## triclinic Ba6TiV5O18 (P1, #1)
PBE+U results
calculated gap between filled and empty bands at the mesh's k-points, which can be wider than the band gap (0 if under 0.1 eV): 0.82 eV

## orthorhombic BaCaSn2O6 (Amm2, #38), lattice parameters set to BaCaTi2O6 values
HSE03 results
calculated band gap: 4.16 eV

## cubic TaRuZn2 (Fm-3m, #225)
DFT-r2SCAN results
density of states within about 0.2 eV of the Fermi level: 0.400 states/eV per atom
mean Fermi velocity: 5.244 10⁵ m/s

## monoclinic zirconia, under uniaxial strain of +1% in the [001] direction
MACE-MPA-0 (machine-learned potential) results
energy relative to the unstrained cell: 0.827 meV/atom
uniaxial stress, positive in tension: 2.193 GPa

## tetragonal PbNaO2 (P4/mmm, #123)
revPBE results
density of states within about 0.2 eV of the Fermi level: 0.177 states/eV per atom
mean Fermi velocity: 7.696 10⁵ m/s

## zircon-type ScPO4 (I41/amd)
DFT-PBEsol results
lattice constant a: 6.585 Å
lattice constant c: 5.787 Å
density: 3.704 g/cm³
mean distance to the nearest neighbour: 1.646 Å
shortest distance from Sc to its first shell of neighbours: 2.152 Å
longest distance from Sc to its first shell of neighbours: 2.251 Å
experiment: a = 6.573, c = 5.792 Å (powder X-ray diffraction), density = 3.7 g/cm³ (tetragonal)

## 2H-indium arsenide
PBE+D3(BJ) results
volume: 28.4 Å³ per atom
experiment: InAs (F-43m): volume = 27.79 Å³/atom (diffraction)

## cubic double perovskite BYNO, under uniaxial strain of -1.5% in the [111] direction
DFT-PBEsol results
lowest optical phonon at the zone centre (negative if imaginary): -109.4 cm⁻¹

## rhombohedral SrCaF4 (R-3m, #166), +1.5% biaxial strain parallel to (0001)
GW (G0W0 from PBE) results
calculated smallest direct gap: 10.38 eV

## monoclinic GeSi3C3Sn (C2, #5)
DFT-PBEsol results
remark: doubtful: the gap is so narrow that the bands may be inverted
hole mass (harmonic mean over directions): 0.551 m_e

## tetragonal Pt2CuAl6 (I4/mmm, #139), +0.75% biaxial strain parallel to (001)
DFT-PBE results
density of states within about 0.2 eV of the Fermi level: 0.370 states/eV per atom
energy relative to the unstrained cell: 0.896 meV/atom
mean in-plane stress, positive in tension: 1.096 GPa

## theta-CuGa2, +1.5% strain along [110], no Poisson relaxation
DFT-PBE results
mean distance to the nearest neighbour: 2.570 Å
shortest distance from Ga to its first shell of neighbours: 2.546 Å
longest distance from Ga to its first shell of neighbours: 2.879 Å

## orthorhombic ScLuAl2O6 (Pmma, #51)
DFT-PBE results
mean electron mass: 1.58 electron masses

## tetragonal Ge2Si (I-4m2, #119), -1% biaxial strain parallel to (001)
DFT-r2SCAN results
strain normal to the (001) plane: 0.714 %

## β-Ge3N4 (P63/m), +2% biaxial strain in the (0001) plane
r2SCAN+D3(BJ) results
mean electron mass: 0.24 electron masses

## Rb3Y2P3 (R-3m)
revPBE results
density of states within about 0.2 eV of the Fermi level: 0.504 states/eV per atom

## monoclinic CrFeB8 (P2/m, #10)
MACE-MPA-0 (machine-learned potential) results
shear modulus (Hill average): 201.2 GPa
Young's modulus (Hill average): 485.3 GPa

## hexagonal Ba2H3NO6 (P-62m, #189)
MACE-MPA-0 (machine-learned potential) results
energy of formation: -1.71 eV per atom

## trigonal Mg2ZnO3 (P-3m1, #164), +2% biaxial strain parallel to (0001)
DFT (LDA) results
remark: without LO-TO splitting
top optical phonon: 612 cm⁻¹

## hexagonal hafnium carbide (P-6m2, #187)
DFT-PBEsol results
energy of formation: -0.23 eV per atom
experiment: HfC (Fm-3m): formation enthalpy = -52.3 kcal/mol (298 K)

## NbMoSe2Te2, 2D slab
DFT-r2SCAN results
remark: doubtful: it includes the strain energy of another functional's geometry
energy of formation: -0.57 eV per atom

## tetragonal SrPbNb2O6 (P4/mmm, #123)
optB86b-vdW results
density of states within about 0.2 eV of the Fermi level: 0.319 states/eV per atom

## tetragonal GaInAl2N4 (P4/mmm, #123), under 2 GPa pressure
PET-MAD-S 1.6 (machine-learned potential) results
volume: 9.7 Å³ per atom

## K2CaC2O6 (R-3m), -1% biaxial strain in the (10-10) plane
r2SCAN+rVV10 results
calculated smallest direct gap: 5.095 eV